First-principles data

tetragonal Si₃CGe₂ in I4̄m2, #119, neutral C-on-Si antisite defect (C_Si) (next to 4 Ge), 30-atom simulation cell, with respect to the elemental phases / PET-MAD-S 1.6 (machine-learned potential) / defect formation energy 1.27 eV
tetragonal ThCo₂Si₂ in I4/mmm, #139, (100) facet, 6.0-Å-thick slab / GGA-PBEsol / surface energy 2.13 J/m²
Ni2GeSi in P21/m, (010) surface, 3.4 Å film / GGA-PBE (remark: doubtful: it includes the strain energy of another functional's geometry) / surface energy 1.41 J/m²
monoclinic TaSbO₅ in C2/m, #12 / r²SCAN / computed widest gap near the Fermi level 2.222 eV / computed gap between filled and empty levels 2.222 eV
GaAl2N3 in P2, neutral H interstitial, 24-atom cell / SCAN / computed widest gap near the Fermi level 3.359 eV / computed gap between filled and empty levels 0.000 eV [experiment: GaAl2N3 (alloy, P63mc): band gap = 4.87 eV (film, optical transmittance and reflectance)]
ThCr2Si2-type BaRu₂As₂, (101) facet, 11.9-Å-thick slab / r²SCAN (remark: doubtful: it includes the strain energy of another functional's geometry) / surface energy 1.30 J/m²
rhombohedral Al₇P₂As₅ in R3m, #160, Be atom occupying an Al lattice site (Be_Al) (site 1 of 7), 1/21 substitution / GGA-PBEsol / computed widest gap near the Fermi level 1.110 eV / computed gap between filled and empty levels 0.000 eV
trigonal tin(IV) oxide in P3₂21, #154, (0001) facet, 6.3-Å-thick slab / GGA-PBEsol / mean distance to the nearest neighbour 1.978 Å / distance between the film's outermost nuclei 3.168 Å / shortest distance between two atoms 1.929 Å
orthorhombic Ga₃Al₂P₂As₃ in Imm2, #44, Fe atom occupying a Ga lattice site (Fe_Ga) (site 2 of 2), Fe doping level: 6.67% / GGA-PBE / lattice constant a 3.975 Å / lattice constant b 19.94 Å / lattice constant c 5.653 Å / mean distance from the doped site to its 4 nearest neighbours 2.370 Å / change in volume per atom -0.357 %
monoclinic GaAl₃N₄ in Cm, #8, Ge atom occupying a Ga lattice site (Ge_Ga) (site 1 of 2), 1/4 substitution / LAK (remark: doubtful: it includes the strain energy of another functional's geometry) / substitution energy 3.60 eV
In3AsSb2 in Imm2, (010) surface, 6.9 Å film / GGA-PBE / surface energy 0.39 J/m²
eta-AuSn₄ in Ccce, #68, (001) facet, 6.6-Å-thick slab / PW91 (remark: doubtful: it includes the strain energy of another functional's geometry) / surface energy 0.48 J/m²
orthorhombic manganese monophosphide in Pnma, #62, (001) facet, 8.7-Å-thick slab / GGA-PBEsol / density of states within about 0.2 eV of the Fermi level 0.742 states/eV per atom / spin polarisation near the Fermi level -17.01 % / largest spin moment on one atom 2.041 μB
CoNi2Fe in P4/mmm / GGA-PBE / energy of formation -0.07 eV per atom
orthorhombic magnesium germanium diphosphide in Pna2₁, #33, Ga atom occupying a Ge lattice site (Ga_Ge), 1/8 substitution / PW91 (remark: doubtful: it includes the strain energy of another functional's geometry) / substitution energy 0.28 eV
rhombohedral GaAlO₃ in R3m, #160 / SevenNet-0+D3(BJ) (machine-learned potential) (remark: doubtful: it relaxed to a cell whose proportions differ from the given one's by over 8%) / volume 9.8 Å³ per atom
monoclinic Ge₄S₂SeTe in Pm, #6 / LDA / energy of formation -0.21 eV per atom
boron antimonide, neutral Sb vacancy (V_Sb) in a sheet, 32 atoms/cell / GGA-PBE / work function 4.69 eV
trigonal KTlBr₂ in P3̄m1, #164, (112̄0) facet, 9.0-Å-thick slab / GGA-PBEsol / ionization potential 5.55 eV
tetragonal Al₅P₂As₃ in I4̄m2, #119, (100) facet, 5.9-Å-thick slab / HSE / ionization potential 5.86 eV
rocksalt indium mononitride in Fm3̄m, #225, (001) facet, 4.7-Å-thick slab / GGA-PBE / surface energy 0.73 J/m²
shcherbinaite (divanadium pentoxide), atomically thin sheet, thickness of 2 layers / HSE / computed band gap 3.35 eV [experiment: bulk V2O5 (Pmmn): optical gap = 2.31 eV (powder, diffuse reflectance)]
tetragonal Zn₂Cd₃S₄Te in I4̄m2, #119 / Stillinger-Weber (force field) / elastic constant C44 27.21 GPa / highest zone-centre vibration of the computed cell 435.2 cm⁻¹ / energy of mixing from Zn5S4Te and Cd5S4Te in the I-4m2 structure 14.94 meV/atom
BaSrCaReS6 in I-4 / r²SCAN (remark: doubtful: the average over energy may be far from the value at the Fermi level itself, and can even change the other way) / density of states within about 0.4 eV of the Fermi level 0.434 states/eV per atom